First-principles data

| Compound | Symmetry | Case | measured | Method | Remark | Result |
|---|---|---|---|---|---|---|
| LiTa₂S₄ | P-3m1, trigonal | ultrathin sheet, 2 monolayers | - | PBE+D3(BJ) | - | WF 5.78 eV |
| alpha-cesium antimony chloride | P321, trigonal | neutral O interstitial, 28-atom supercell, referenced to the pure elements | - | LDA | doubtful: it includes the strain energy of another functional's geometry | defect formation energy 0.10 eV |
| SZO | Pnma, orthorhombic | - | a = 4.1 Å (perovskite, on the paper's own axes) | PBE | - | cell parameter a 5.882 Å; b 8.264 Å; unit-cell edge length c 5.830 Å |
| NiAs-type iron(II) telluride | - | (10-10) facet, 7.1 Å thick | - | LDA | doubtful: it includes the strain energy of another functional's geometry | surface energy γ 0.99 J/m2 |
| Sc₂AlN₃ | Immm, orthorhombic | (001) facet, 18.5 Å thick | - | LDA | doubtful: it includes the strain energy of another functional's geometry | surface energy γ 3.00 J/m2 |
| Ti₄C₃N | R-3m, rhombohedral | (11-20) facet, 6.1 Å thick | - | PBE | - | WF 3.49 eV |
| titanium orthosilicate | I4₁md, tetragonal | - | - | PBE | - | volume per atom 9.4 Å^3/atom |
| disilicon dinitride oxide | Cmc2₁, orthorhombic | Ga substituting for Si, 1 out of 12 | - | HSE06 | - | computed maximum gap around the Fermi energy 5.624 eV; computed occupied-unoccupied gap 0.227 eV; net spin magnetisation per cell 0.998 Bohr magnetons; largest atomic spin magnetic moment 0.227 Bohr magnetons |
| zinc-blende gallium bismuthide | - | (110) facet, 9.0 Å thick | - | RPBE | - | conduction band minimum below the vacuum level 3.79 eV |
| In₂AlGaSe₂Te₂ | Pm, monoclinic | ultrathin sheet, 2 monolayers | - | PBE+D3(BJ) | - | energy of cleavage 0.32 J/m2 |
| LiNbO3-type zinc metastannate | - | (11-20) facet, 5.4 Å thick | - | PBE | - | mean nearest-neighbor separation 1.980 Å; geometric slab thickness excluding atomic radii 4.778 Å; shortest interatomic distance d_min 1.884 Å |
| TiWN₂ | Pmm2, orthorhombic | neutral W monovacancy, 32-atom supercell, referenced to the pure elements | - | MACE-MPA-0 (machine-learned potential) | - | defect formation energy 0.22 eV |
| AlGa₃F₁₂ | Im-3m, cubic | - | - | PET-MAD-S 1.6 (machine-learned potential) | doubtful: the cell and its end members may not have kept one structure | energy of mixing ΔE_mix (reference states: AlF₃ and GaF₃, both in space group Pm-3m) 6.279 meV atom⁻¹ |
| titanium nitride | - | - | formation enthalpy = -338.1 kJ/mol (298 K) | PBEsol | doubtful: it includes the strain energy of another functional's geometry | ΔHf -1.95 eV per atom |
| spinel CdCr2O4 | Fd-3m | Al substituting for Cd, 1 in 4 | - | PBEsol | - | substitution energy -2.45 eV |
| In₄SbAs₃ | P-43m, cubic | - | - | PBE | - | bulk modulus K 45 GPa |